- MgGa2HfO6 [R3], +3% uniaxial strain along [0001]: HSE06+BSE refractive index at λ = 589 nm from the Bethe–Salpeter equation 2.071
- GaBNP [C2/m, #12]: r2SCAN+rVV10 (remark: doubtful) hole effective mass (harmonic mean over directions) 0.449 m_e
- sodium monouranate [I4/mmm, #139]: LDA+U+SOC theoretical band gap 2.19 eV
- Li2HgGeS2Se2 [Fmm2, #42], (001) plane strained biaxially by -2%: DFT (r2SCAN) conduction-band effective mass 0.20 m_e
- MnFe3 [Pmma, #51], uniaxially strained by +4.5% along [100]: DFT (PBEsol) magnetic moment per atom 1.84 μ_B/atom
- C15 CaPd2 [Fd-3m]: DFT (PBEsol) density of states within about 0.2 eV of the Fermi energy 0.579 states/eV per atom
- Ta3Ru [Pm-3n, #223]: HSE03 theoretical band gap 0.00 eV
- triple perovskite barium cobalt niobate, +6.75% shear, axes [0001] and [11-20]: DFT (PBEsol) magnetic moment per atom 0.20 μ_B/atom [observed: unstrained Ba3CoNb2O9 (P-3m1): saturation moment per atom = 0.1 μB (powder, in a saturating field, 0.5 K, SQUID magnetometry)]
- Pd7Pb [Fm-3m, #225]: hybrid DFT (HSE06) wavenumber of the lowest-lying optical phonon at the Brillouin zone centre (negative if imaginary) 74.72 1/cm
- Co4PtPd3 [R3m]: MACE-MPA-0 (machine-learned potential) atomic volume 13.5 Å3/atom
- TaCo4Cu [F-43m]: EAM (force field) arithmetic mean of the Voigt and Reuss shear moduli 64.55 GPa, Young's modulus E in the Hill approximation 171.8 GPa, elastic stiffness c11 232.0 GPa, elastic stiffness c12 137.5 GPa, elastic stiffness c44 79.52 GPa, νH 0.331
- BaSr2Ti3O9 [P4/mmm], -0.5% biaxial strain in the (100) plane: PET-OMAD-S (machine-learned potential) atomic volume 12.0 Å3/atom